- FLaO3Te (space group P-1, triclinic), [100] axis strained uniaxially by -0.5%: r2SCAN meta-GGA lattice parameter a 4.610 Å, b-axis lattice constant 6.931 Å, c lattice constant 7.388 Å, density 4.759 g/cm³, avg. NN distance r_NN 2.026 Å, minimum first-shell distance around Te 1.847 Å
- ordered In0.25Ga0.25Al0.5N (space group P-42m, tetragonal): r2SCAN meta-GGA lattice parameter a 4.558 Å, c lattice constant 4.558 Å, density 5.165 g/cm³, avg. NN distance r_NN 1.944 Å, minimum first-shell distance around Al 1.910 Å, largest Al–ligand distance in the first coordination shell 1.910 Å
- Li2NaS4Ta (space group P-42m, tetragonal), +1.5% (001) biaxial strain: r2SCAN meta-GGA lattice parameter a 6.176 Å, c lattice constant 6.853 Å, density 2.199 g/cm³, avg. NN distance r_NN 2.415 Å, minimum first-shell distance around Li 2.544 Å, largest Li–ligand distance in the first coordination shell 2.544 Å
- ZnN6 (space group P21/c), -1% biaxial strain in the (001) plane: r2SCAN+D3(BJ) lattice parameter a 3.406 Å, b-axis lattice constant 15.93 Å, c lattice constant 7.384 Å, density 2.656 g/cm³, avg. NN distance r_NN 1.277 Å, minimum first-shell distance around Zn 1.970 Å; vs measured: ZnN6 (P21/c): a = 3.459, b = 16.261 Å (experimental cell quoted from ICSD 430428, on the paper's own axes)
- SnGe3S4 (space group Pm), +1.2% biaxial strain in the (001) plane: r2SCAN+rVV10 lattice parameter a 4.485 Å, b-axis lattice constant 3.738 Å, c lattice constant 10.63 Å, density 4.331 g/cm³, avg. NN distance r_NN 2.456 Å, minimum first-shell distance around Sn 2.612 Å
- SrAu2AgAl2 (space group C2/m): r2SCAN meta-GGA lattice parameter a 7.637 Å, b-axis lattice constant 4.429 Å, c lattice constant 7.512 Å, density 8.409 g/cm³, avg. NN distance r_NN 2.746 Å, mean nearest-neighbour (NN) distance of silver for a coordination number of 12 2.902 Å
- RhSr2 (space group Fm-3m, cubic): DFT (PBEsol) lattice parameter a 7.196 Å, density 4.958 g/cm³, avg. NN distance r_NN 3.116 Å
- ordered SnSSe0.5Te0.5 (space group P3m1, trigonal): rVV10 lattice parameter a 3.885 Å, c lattice constant 12.28 Å, density 5.257 g/cm³, avg. NN distance r_NN 2.742 Å